alpha-HgS: calculated and measured properties

### Lattice constant c
| source | value | notes |
|---|---|---|
| DFT (PBEsol) | 9.417 Å | calculated |
| experiment | 9.497 Å | cinnabar |
| experiment | 9.52 Å | cinnabar type (B9) |
| experiment | 9.54 Å | cinnabar |
| experiment | 9.51 Å | cinnabar |

### Highest zone-center phonon (calculated without LO-TO splitting)
| source | value | notes |
|---|---|---|
| r²SCAN+rVV10 | 339 cm⁻¹ | calculated |
| experiment | 342 cm⁻¹ | Raman and infrared spectroscopy |
| experiment | 347.6 cm⁻¹ | cinnabar, powder, Raman spectroscopy |

### Band gap
| source | value | notes |
|---|---|---|
| r²SCAN+rVV10 | 1.64 eV | calculated |
| GW (G0W0 from PBEsol) | 1.67 eV | calculated |
| r²SCAN+D4 | 1.78 eV | calculated |
| PBE+SOC | 1.04 eV | calculated |
| G0W0 from r²SCAN, by G0W0, as the ionisation rates use it | 2.37 eV | calculated |
| HSEsol | 2.33 eV | calculated |
| G0W0 with spin-orbit coupling | 2.34 eV | calculated |
| DD-RSH-CAM with spin-orbit coupling | 2.37 eV | calculated |
| BLYP | 0.89 eV | calculated |
| HSE06+D3 | 2.15 eV | calculated |
| hybrid DFT (HSE06) | 2.21 eV | calculated |
| experiment | 2.0 eV | α (cinnabar, hexagonal) |
| experiment | 2.07 eV | red |
| experiment | 2.1 eV | cinnabar (alpha), direct |
| experiment | 2.27 eV | roughly, an optical gap, at an unstated temperature |